Computed values

When IrSn (P63/mmc) at ambient pressure is measured, the volume is 19.05 Å³/atom (diffraction).
Q: What does PET-OMat-S (machine-learned potential) give for NiAs-type IrSn (at 3 GPa)?
A: The cell volume per atom is 20 Å³/atom.

In the lab, unstrained MoO3 (Pnma) shows a volume of 12.69 Å³/atom (diffraction).
Task: estimate the r2SCAN+rVV10 result for epsilon-MoO₃ (+0.75% uniaxial strain along [001]).
Answer: cell volume per atom 12 Å³/atom

Task: estimate the GGA-PBEsol result for tialite (Al₂TiO₅).
Answer: cell volume per atom 10 Å³/atom

Task: estimate the WC result for Ca₂MgPAs (Cmc2₁) (+2.4% biaxial strain in the (010) plane).
Answer: cell volume per atom 25 Å³/atom